Calculated properties

crystal; space group; system; method; remark; result; measured
tetragonal SrCaHf2O6; No. 121; -; PBE; -; electron band mass 0.85 m0; -
cubic Zn6MnO8; No. 225; -; r²SCAN; -; atomic volume 10 Å³ per atom; -
orthorhombic WMoN2; No. 51; -; PET-OMat-S (machine-learned potential); -; ΔHf -0.4 eV/atom; -
CdHgAsCl; P3m1; at 0.5 GPa; SevenNet-l3i5 (machine-learned potential); -; atomic volume 31 Å³ per atom; -
hexagonal K5AgTe3; No. 189; -; PBEsol; -; "C11 22.95 GPa; C12 19.20 GPa; C13 0.08 GPa; C33 19.41 GPa; C44 -3.88 GPa"; -
Ta3NbSe10; Pm; -; RPBE; doubtful: it includes the strain energy of another functional's geometry; ΔHf -0.4 eV/atom; -
NaCl-type holmium antimonide; -; same cell size and shape as HoBi; PBE; -; net magnetization 1.9 μB/atom; -
Ni2CuSn; R3m; +2% biaxial strain in the (0001) plane; PBEsol; -; "average DOS within approximately ±0.2 eV of the Fermi level 0.525 states/eV per atom; energy difference ΔE with respect to the unstrained lattice 9.546 meV per atom; mean in-plane stress σ∥ (positive = tensile) 5.953 GPa"; -
trigonal CaSnMoO6; No. 149; -; LAK; -; hole effective mass mh* harmonically averaged over directions 3.847 m0; -
hexagonal boron arsenide; No. 194; -; LDA; -; atomic volume 18 Å³ per atom; BAs (F-43m): volume 13.63 Å³/atom (diffraction)
Si6CGe5; P3m1; -; GFN1-xTB (tight binding); -; atomic volume 21 Å³ per atom; -
CdNiTiTe4; -; sheet, strained +1% along both in-plane axes; PBEsol; -; "average DOS within approximately ±0.2 eV of the Fermi level 0.847 states/eV per atom; maximum atom-resolved spin moment 0.018 μB"; -
Ca2BrI3; P3m1; on the lattice of Pb2BrI3; PBE+D3(BJ); -; "lowest zone-center optical phonon frequency (negative if imaginary) 13.99 1/cm; average high-frequency dielectric constant 3.504; polarization-averaged long-wavelength refractive index 1.872; extraordinary minus ordinary refractive index -0.111"; -
orthorhombic Mg2Zn2SeTe3; No. 42; uniaxial [100] strain of -1%; LDA; -; theoretical minimum direct band gap 1.404 eV; -
tetragonal RuMo4; No. 139; -; PBE; -; atomic volume 16 Å³ per atom; -
trigonal Au3CdPb; No. 156; uniaxial [11-20] strain of -1%; PBEsol; -; atomic volume 21 Å³ per atom; -
TaMoN2; P4/mmm; -; PET-OMat-S (machine-learned potential); -; "modulus of rigidity (Hill average) 83.52 GPa; E_VRH 230.8 GPa; C11 428.1 GPa; C12 362.1 GPa; C13 183.7 GPa; C33 614.9 GPa"; -
P; -; sheet; PBE+D4; -; CBM depth below vacuum 4.2 eV; -
tetragonal tantalum nitride; No. 109; (110) in-plane biaxial strain of -0.5%; PET-OMat-S (machine-learned potential); -; atomic volume 11 Å³ per atom; unstrained TaN (P6/mmm): volume 11.31 Å³/atom (diffraction)
Mo2SSe3; -; sheet, uniaxially strained by +4% along a shortest lattice vector, transverse dimensions unchanged; PBE; -; theoretical minimum direct band gap 1.286 eV; -
orthorhombic Cd3SnTe4; No. 74; -; r²SCAN; doubtful; configurational energy (P4/mmm ordering taken as zero) -8.841 meV per atom; -
cubic indium monosulfide; No. 225; same cell size and shape as InSe; PBE+D3(BJ); -; average DOS within approximately ±0.2 eV of the Fermi level 0.551 states/eV per atom; -
YAH (yttrium orthoaluminate); -; -; PBE; -; theoretical minimum direct band gap 3.890 eV; -
Mo4Se5S3; Cm; +1% uniaxial strain along [010]; r2SCAN+D3(BJ); -; "maximum first-shell Mo–neighbour separation r_max 2.535 Å; average lateral strain -0.215 %"; -
orthorhombic BaSrSnTiO6; No. 47; -; rigid-ion Morse (force field); -; atomic volume 13 Å³ per atom; -
tetragonal BaSr2Sn3O9; No. 123; (001) in-plane biaxial strain of +0.8%; PET-OMAD-S+D3(BJ) (machine-learned potential); -; "energy difference ΔE with respect to the unstrained lattice 1.853 meV per atom; mean in-plane stress σ∥ (positive = tensile) 2.722 GPa"; -
tetragonal PtNiAl2; No. 123; -; optB88-vdW; without LO-TO splitting; highest-frequency Γ mode without LO–TO splitting 370 1/cm; -
trigonal Al2NP; No. 156; -; PBE; doubtful: differences from other cells or methods may come from unequal k-meshes, smearings or other settings; C44 51.87 GPa; -
monoclinic zinc metasilicate; No. 8; (001) in-plane biaxial strain of +2%; PBEsol; doubtful; hole effective mass mh* harmonically averaged over directions 1.436 m0; -
trigonal TiTa; No. 164; -; r²SCAN; -; "average DOS within approximately ±0.2 eV of the Fermi level 1.333 states/eV per atom; average band velocity magnitude at EF 3.039 10⁵ m/s"; -
orthorhombic CdZn2O3; No. 44; (001) in-plane biaxial strain of +2%; PBEsol; -; "maximum first-shell Zn–neighbour separation r_max 1.991 Å; lattice strain Δd/d0 of the (001) planes -3.337 %"; -
orthorhombic CsCuCl2; No. 63; -; LDA; doubtful: it includes the strain energy of another functional's geometry; ΔHf -1.4 eV/atom; -